First-principles data

Mg2AsP7 (P1) (+2% biaxial strain in the (001) plane) was studied in HSE06, where its lattice parameter a equals 5.238 Å, its lattice constant b equals 5.305 Å, its cell length c equals 7.529 Å, its density ρ equals 2.734 g/cm^3, its mean nearest-neighbour distance equals 2.289 Å and its shortest bond length from As to its first coordination sphere equals 2.301 Å. As measured, unstrained Co2FeGa (Fm-3m) has a = 5.741 Å (polycrystal, 295 K, powder X-ray diffraction). L21 Co2FeGa (-0.75% uniaxial strain along [111]) was studied in r²SCAN, where its lattice parameter a equals 5.663 Å, its density ρ equals 8.905 g/cm^3, its mean nearest-neighbour distance equals 2.437 Å, its shortest bond length from Fe to its first coordination sphere equals 2.437 Å, its largest Fe–ligand distance in the first coordination shell equals 2.457 Å and its average transverse strain equals 0.154 %. Experimentally, unstrained Li2O (Fm-3m) has a density of 2013 kg/m³, or 2.013 g/cm³ (298 K). anticotunnite Li2O (+0.5% uniaxial strain along [010]) was studied in r²SCAN, where its lattice parameter a equals 5.052 Å, its lattice constant b equals 3.105 Å, its cell length c equals 5.808 Å, its density ρ equals 2.178 g/cm^3, its mean nearest-neighbour distance equals 1.939 Å and its shortest bond length from O to its first coordination sphere equals 1.937 Å. In experiments on HfMo2O8 (C2/c), a = 11.414, b = 7.91, c = 7.439 Å (powder X-ray diffraction, on the paper's own axes). Within HSE06, monoclinic HfMo2O8 (C2/c, #15) (-1.5% uniaxial strain along [100]) is found to have a lattice parameter a of 11.16 Å, a lattice constant b of 8.116 Å, a cell length c of 7.451 Å, a density ρ of 5.779 g/cm^3, a mean nearest-neighbour distance of 1.815 Å and a shortest bond length from Mo to its first coordination sphere of 1.659 Å. Al4InN2P3 (R3m, #160) (+2% biaxial strain in the (10-10) plane) was studied in r²SCAN, where its lattice parameter a equals 3.628 Å, its cell length c equals 45.76 Å, its density ρ equals 3.228 g/cm^3, its mean nearest-neighbour distance equals 2.114 Å, its shortest bond length from N to its first coordination sphere equals 1.889 Å and its largest N–ligand distance in the first coordination shell equals 1.903 Å. hexagonal OZr (P-62m, #189) (-0.8% uniaxial strain along [1-100]) was studied in r²SCAN, where its lattice parameter a equals 5.255 Å, its cell length c equals 3.201 Å, its density ρ equals 6.946 g/cm^3, its mean nearest-neighbour distance equals 2.179 Å, its shortest bond length from O to its first coordination sphere equals 2.138 Å and its largest O–ligand distance in the first coordination shell equals 2.265 Å. Within r2SCAN+D3(BJ), SbSe2 (C2/m, #12) is found to have a lattice parameter a of 11.28 Å, a lattice constant b of 4.031 Å, a cell length c of 7.939 Å, a density ρ of 5.466 g/cm^3, a mean nearest-neighbour distance of 2.512 Å and a lattice angle β of the conventional cell of 109.6 °. Within r²SCAN, VMo (Cmmm) is found to have a lattice parameter a of 3.070 Å, a lattice constant b of 4.445 Å, a cell length c of 4.219 Å, a density ρ of 8.474 g/cm^3 and a mean nearest-neighbour distance of 2.609 Å.